{"formula": "CaS2C2O6F6", "sg": "R-3", "case": "under biaxial strain of +1.2% in the (0001) plane", "xc": "PET-OMat-S+D3(BJ) (machine-learned potential)", "mean atomic volume [A^3/atom]": 15.6}
{"formula": "Cs2K2CdAsP", "sg": "R3m", "xc": "PBEsol", "mean atomic volume [A^3/atom]": 40.8}
{"formula": "strontium tin oxide", "sg": "Imma", "xc": "PBEsol+D3(BJ)", "mean atomic volume [A^3/atom]": 13.3, "expt.": "SrSnO3 (Pnma): volume = 13.13 Å³/atom (diffraction)"}
{"formula": "GaAsO3", "sg": "R3m", "xc": "PBEsol", "mean atomic volume [A^3/atom]": 12.4}
{"formula": "LaLi3Al2", "sg": "P6/mmm", "xc": "PET-MAD-S 1.6 (machine-learned potential)", "mean atomic volume [A^3/atom]": 21.0}
{"formula": "Sn3PbTe4", "sg": "Pm-3m", "case": "under 1.5 GPa pressure", "xc": "PBEsol", "mean atomic volume [A^3/atom]": 30.7}
{"formula": "bcc niobium metal", "xc": "PBEsol", "mean atomic volume [A^3/atom]": 17.5, "expt.": "volume = 18.56 Å³/atom (diffraction)"}
{"formula": "Ta2CoNiSi2", "sg": "R-3m", "xc": "r2SCAN", "mean atomic volume [A^3/atom]": 15.2}
{"formula": "CuMnPO5", "sg": "P-1", "xc": "MACE-MPA-0 (machine-learned potential)", "mean atomic volume [A^3/atom]": 11.8}
{"formula": "2H-niobium disulphide", "sg": "P6_3/mmc", "xc": "rev-vdW-DF2", "remark": "doubtful: a label or description may not fit the structure that was computed", "mean atomic volume [A^3/atom]": 19.4}
{"formula": "In2GaBNP3", "sg": "P1", "case": "under biaxial strain of -2% in the (010) plane", "xc": "PBEsol", "mean atomic volume [A^3/atom]": 16.9}
{"formula": "Eu3HgSTe3", "sg": "R3m", "xc": "MACE-MPA-0 (machine-learned potential)", "mean atomic volume [A^3/atom]": 31.4}
{"formula": "ordered TiMnIrGa0.5Al0.5", "sg": "P-4m2", "xc": "PET-OMat-S (machine-learned potential)", "mean atomic volume [A^3/atom]": 13.7}
{"formula": "B4P3Bi", "sg": "Amm2", "xc": "GFN1-xTB (tight binding)", "mean atomic volume [A^3/atom]": 13.8}
{"formula": "Si7C5Ge2", "sg": "R3m", "case": "under 1 GPa pressure", "xc": "r2SCAN+rVV10", "mean atomic volume [A^3/atom]": 13.1}
{"formula": "PbAl2SnO6", "sg": "Amm2", "xc": "vdW-DF-cx", "mean atomic volume [A^3/atom]": 11.3}